Compound & Symmetry & System & Method & Remark & Theoretical band gap [eV] & experimental value \\
\hline
Hg2PBr & P3m1 & - & PBE & - & 0.00 & - \\
Sn3HfTi2O9 (tin hafnium titanium oxide) & P4mm, No. 99 & - & RPBE & - & 0.95 & - \\
corundum-type indium(III) oxide & R-3c, No. 167 & under biaxial strain of +2% in the (0001) plane & PBE & - & 0.72 & unstrained In2O3 (corundum (α), R-3c): optical gap = 3.7 eV \\
Ba2ZrSnO6 (barium zirconium tin oxide) & Fm-3m, No. 225 & - & HSE06 & - & 6.11 & BaZr0.5Sn0.5O3 (alloy, Pm-3m): band gap = 4.2 eV (UV-vis diffuse reflectance at room temperature) \\
GeSi2N4 & Imma & +1.6% biaxial strain in the (001) plane, other dimensions held & HSE06@PBE & - & 3.03 & - \\
ZrHfS2Se2 & - & nanosheet, in-plane ε_xx = ε_yy = +1.5% & PBE & - & 0.88 & - \\
Ti2AgNaRb2O6 & C2, No. 5 & under +6.75% shear between [001] and [010] & HSE03 & - & 3.74 & - \\
MoSSe & P3m1, No. 156 & under biaxial strain of -0.75% in the (0001) plane & HSE06@PBE & - & 1.15 & MoSSe (P3m1): band gap = 1.96 eV (film, 1 layer, 13 K, scanning tunnelling spectroscopy) \\
AlGaPSb & R3m, No. 160 & biaxially strained by +2% in the (0001) plane, cell otherwise fixed & r2SCAN & - & 0.59 & - \\
cadmium metastannate & Pnma, No. 62 & under uniaxial strain of +2.25% in the [010] direction & HSE06@PBE & - & 2.41 & unstrained CdSnO3 (Pnma): optical gap = 3.0 eV (at an unstated temperature) \\
Hf3ZrO8 & Pmm2 & +3% uniaxial strain along [010] & HSE06@PBE & - & 6.21 & - \\
LiAuTaCl6 & R3 & at 1.5 GPa & rev-vdW-DF2 & - & 0.00 & - \\
HfWO4 & Pc & +2% uniaxial strain along [001] & PBE & - & 0.00 & - \\
ordered GaP0.5As0.5 & Cm, No. 8 & using the In2PAs cell parameters & HSEsol & doubtful: the step to a band edge, which was taken from another method's bands, may not hold here & 0.00 & unstrained GaP0.5As0.5 (alloy, F-43m): band gap = 2.0 eV (300 K) \\
SnCaF2I2 & - & nanosheet & LDA (VWN) & - & 2.20 & - \\
ordered In0.5Ga1.5O3 & R-3, No. 148 & ordering with R-3 symmetry, 12% of pairs unlike & PBE & - & 1.85 & In0.5Ga1.5O3 (alloy, monoclinic beta-Ga2O3 type (dominant), C2/m): band gap = 4.55 eV (film) \\